1. B2CTe, sheet: DFT (PBEsol) (remark: doubtful: the k-mesh, or the interpolation on it, may be too coarse) a-axis length 3.028 angstrom
2. 21R-SiC, boron substitutional on carbon (site 1 of 7), 14.3% B doping: DFT (PBEsol) a-axis length 3.089 angstrom, c lattice constant 54.14 angstrom, mean dopant–neighbour distance over the 4 closest atoms 2.006 angstrom, volume change per atom 2.875 %
3. 8H-ZnS (P63mc), phosphorus substitutional on sulfur (site 4 of 4), 4.17% P doping: DFT (r2SCAN) a-axis length 3.802 angstrom, c lattice constant 25.00 angstrom, mean dopant–neighbour distance over the 4 closest atoms 2.308 angstrom, volume change per atom 0.045 %
4. tetragonal scheelite BiVO4 (I41/a): DFT (PBEsol) a-axis length 5.108 angstrom, c lattice constant 11.57 angstrom, crystal density 7.125 g/cc, avg. NN distance r_NN 1.839 angstrom, minimum atomic pair distance r_min 1.723 angstrom; vs observed: a = 5.147, c = 11.722 Å (tetragonal scheelite type); BiVO4 (pucherite, Pbcn): density = 6.57 g/cm³
5. NbWS4 (P-6m2), bromine substitutional on sulfur (next to 3 W), site fraction 1/16: PBE+D3(BJ) a-axis length 3.229 angstrom, c lattice constant 11.94 angstrom, mean dopant–neighbour distance over the 3 closest atoms 2.600 angstrom, volume change per atom -0.329 %
6. CoNi2Si6 (Immm), zinc substitutional on silicon (next to 2 Co and 2 Ni), site fraction 1/24: DFT (PBEsol) a-axis length 3.781 angstrom, cell parameter along the b axis 5.360 angstrom, c lattice constant 11.35 angstrom, mean dopant–neighbour distance over the 4 closest atoms 2.419 angstrom, volume change per atom 0.445 %
7. Hg2STe (R3m), iodine substitutional on tellurium, site fraction 1/7: DFT (PBEsol) a-axis length 4.402 angstrom, c lattice constant 21.66 angstrom, mean dopant–neighbour distance over the 4 closest atoms 3.050 angstrom, volume change per atom 1.196 %
8. tetragonal SnO, antimony substitutional on tin, 25% Sb doping, +0.5% biaxial strain in the (001) plane: PBE+D3(BJ) a-axis length 3.857 angstrom, c lattice constant 4.530 angstrom, mean dopant–neighbour distance over the 4 closest atoms 2.206 angstrom, volume change per atom -4.040 %
9. MoSi4C5 (P3m1): DFT (PBEsol) a-axis length 3.093 angstrom, c lattice constant 13.10 angstrom
10. LiIO3 (P63), Ti substituting for I, 1 in 6: DFT (PBE) a-axis length 5.422 angstrom, c lattice constant 5.127 angstrom, mean dopant–neighbour distance over the 3 closest atoms 1.799 angstrom, volume change per atom -6.343 %
11. wurtzite CdS (P63mc): DFT (PBEsol) a-axis length 4.124 angstrom, c lattice constant 6.710 angstrom, crystal density 4.855 g/cc, avg. NN distance r_NN 2.521 angstrom, average distance between S and its 4 nearest neighbours 2.522 angstrom; vs observed: a = 4.135 Å (300 K), density = 4.82 g/cm³ (hexagonal, 298 K)
12. InAs (P3m1): DFT (PBEsol) a-axis length 4.298 angstrom, c lattice constant 7.063 angstrom
13. BaSrTi2O6 (Pmm2), iron substitutional on titanium (site 1 of 2), site fraction 1/8: DFT (r2SCAN) (remark: doubtful: the run may have ended in a false, metastable or unconverged electronic or spin state) a-axis length 3.935 angstrom, cell parameter along the b axis 5.579 angstrom, c lattice constant 5.590 angstrom, mean dopant–neighbour distance over the 6 closest atoms 1.931 angstrom, volume change per atom -1.542 %
14. NbWS2Se2 (Cm): PBE+D3(BJ) a-axis length 12.29 angstrom, cell parameter along the b axis 3.296 angstrom, c lattice constant 5.719 angstrom, crystal density 7.239 g/cc, avg. NN distance r_NN 2.461 angstrom, lattice angle β of the conventional cell 98.97 °
15. wurtzite AlN: DFT (PBE) a-axis length 3.129 angstrom, c lattice constant 5.016 angstrom; vs observed: a = 3.111 Å (wurtzite)
16. TiSi3O8 (Immm), arsenic substitutional on oxygen (site 2 of 3), site fraction 1/24: DFT (PBEsol) a-axis length 5.474 angstrom, cell parameter along the b axis 5.992 angstrom, c lattice constant 7.423 angstrom, mean dopant–neighbour distance over the 3 closest atoms 2.331 angstrom, volume change per atom 19.38 %